First-principles data

* tetragonal Au1 Cd1 Cu1 Si1 Te4 (I-4, no. 82): strained cells' levels (r2SCAN, without spin-orbit coupling) hole deformation potential Ξh 2.5 eV
* Zn3BeS4 (I-42m): DFT (r2SCAN) calculated Eg^dir 3.36 eV
* Ba11(CN2)2N6 (Pnn2): DFT (r2SCAN) total magnetic moment per atom 0.0 μB per atom
* rhombohedral Al1 Fe3 Tb2 (R-3m, no. 166): DFT (r2SCAN) second-largest principal plasma energy ħω_p as a fraction of the largest 0.87, solar-weighted absorptance of a planar surface 41 %, T_vis (daylight, 10 nm thick film) 20 %, −ε1/ε2 at 633 nm 0.05, R(633 nm) 56 %, reflectivity difference ΔR between polarisations at λ = 633 nm 4 points
* tetragonal Al4 Co5 Fe1 (P4/mmm, no. 123): r2SCAN, from the optical spectrum ωp,intra 3.76 eV
* monoclinic S1 Se2 Zn3 (Cc, no. 9): r2SCAN+rVV10 B0 72 GPa
* zinc-blende InSb (F-43m): r2SCAN+rVV10 total magnetic moment per atom 0.0 μB per atom
* Sc2MgZn3 (P-3m1): isotropic Eliashberg theory in r2SCAN isotropic Eliashberg Tc 0.0 K
* CuPS (Pnma), (010) surface: r2SCAN+rVV10 electron work function 5.3 eV
* trigonal Ca2 K2 O7 Si2 (P-31m, no. 162), (0001) slab: DFT (r2SCAN) specific surface energy 1.0 J/m^2
* SrZn2O3 (Immm): r2SCAN0, of the electrons alone, at long wavelengths optical birefringence 0.030, refr. index 1.913
* orthorhombic Ga1 Pd4 Sn1 (Pmn21, no. 31): OFR2 crystallographic density Dx 10.96 g/cc, total DOS at the Fermi energy 0.22 per eV per atom
* Sr2SbCl (I41/amd): DFT (r2SCAN) shear modulus 18 GPa, Young's modulus 45 GPa
* tetragonal In2 Sb4 Sn1 Zn1 (I-42m, no. 121): DFT (r2SCAN) (remark: without scattering by electrons) κL along a at 300 K (BTE, r2SCAN) 11.59 W/(m·K), lattice thermal conductivity along the b axis at 300 K (BTE, r2SCAN) 11.59 W/(m·K), c-axis lattice thermal conductivity at 300 K from the Boltzmann transport equation with r2SCAN 11.57 W/(m·K), r2SCAN-BTE orientationally averaged lattice thermal conductivity at 300 K in the isotopically pure limit 11.71 W/(m·K), highest principal lattice thermal conductivity (LTC) at 300 K from an r2SCAN phonon BTE calculation 11.59 W/(m·K)
* monoclinic Cd1 Ge2 Na2 S6 (Cc, no. 9): r2SCAN+rVV10 ΔHf -0.8 eV/atom
* tetragonal As4 Be1 Cd1 Ge2 (I-4, no. 82), (1 1 0) slab: r2SCAN+rVV10 specific surface energy 0.8 J/m^2
* tetragonal Ag1 K1 Sn3 (I4mm, no. 107): the bands' velocities (r2SCAN, with PBEsol's spin-orbit correction) r2SCAN plasma energy including any spin-orbit correction 4.59 eV
* Mg4VO5 (I4/m): DFT (r2SCAN) shear modulus 128 GPa, Young's modulus 308 GPa
* trigonal O6 Sn1 Ti2 (P-31m, no. 162): TASK calculated energy band gap 2.9 eV
* monoclinic Co1 In1 La4 (C2/m, no. 12): r2SCAN+rVV10 crystallographic density Dx 6.84 g/cc, formation energy ΔEcp relative to the most competing phases 22 meV atom⁻¹, cohesive energy 4.33 eV/atom, total DOS at the Fermi energy 0.84 per eV per atom
* orthorhombic Cu8 Ge1 S6 (Pna21, no. 33): DFT (r2SCAN) volume 16 Å3/atom; vs experimental value: Cu8 Ge1 S6 (Pmn21): volume = 16.14 Å³/atom (diffraction)
* CdIn4P4Se (R3m), (11-20) surface: r2SCAN+rVV10 specific surface energy 0.8 J/m^2
* monoclinic Ba1 Ca1 Cr1 F7 (P21/c, no. 14): r2SCAN+U volume 14 Å3/atom
* cubic Ba1 Pt1 Si1 (P213, no. 198), (2 1 0) slab: DFT (r2SCAN) specific surface energy 1.0 J/m^2
* monoclinic Fe1 O6 Sr1 Te1 (C2, no. 5): Boltzmann equation in r2SCAN+U (remark: without scattering by spins) lattice thermal conductivity anisotropy κ_max/κ_min at 300 K (r2SCAN+U, BTE) 1.80, smallest principal value of the lattice thermal conductivity tensor at 300 K from the Boltzmann transport equation with r²SCAN+U 4.17 W/(m·K), average lattice thermal conductivity at 300 K (r2SCAN+U) 6.29 W/(m·K)
* tetragonal Br5 Cs3 Mn1 (I4/mcm, no. 140), (1 1 2) slab: DFT (r2SCAN) specific surface energy 0.2 J/m^2
* tetragonal Cu1 Ga1 Te4 Zn2 (I-42m, no. 121): r2SCAN+rVV10 (remark: without LO-TO splitting) ω_max(Γ) 205 cm^-1
* zincblende ZnPo, (3 3 1) slab: DFT (r2SCAN) (remark: may be polar) specific surface energy 0.4 J/m^2
* RbNa2Ca2Nb5O16 (P4/mmm): r2SCAN with the gap of HSE06, with independent particles largest principal refractive index in the long-wavelength limit 2.09, WDD single-effective-oscillator energy Eo 7.9 eV
* V8Rh (R-3): DFT (PBEsol) 300 K nanowire resistivity for a square cross section 8 nm on a side 28.3 uOhm cm
* tetragonal Ba2CoSi2O7: r2SCAN+U (remark: without LO-TO splitting) ω_max(Γ) 986 cm^-1
* MgSnO3 (R3c): r2SCAN+rVV10 calculated energy band gap 3.2 eV; vs experimental value: MgSnO3 (phase not stated): optical gap = 3.38 eV (film, direct allowed, spray-deposited from 1:1 Mg:Sn solution, annealed at 500 C, Tauc plot)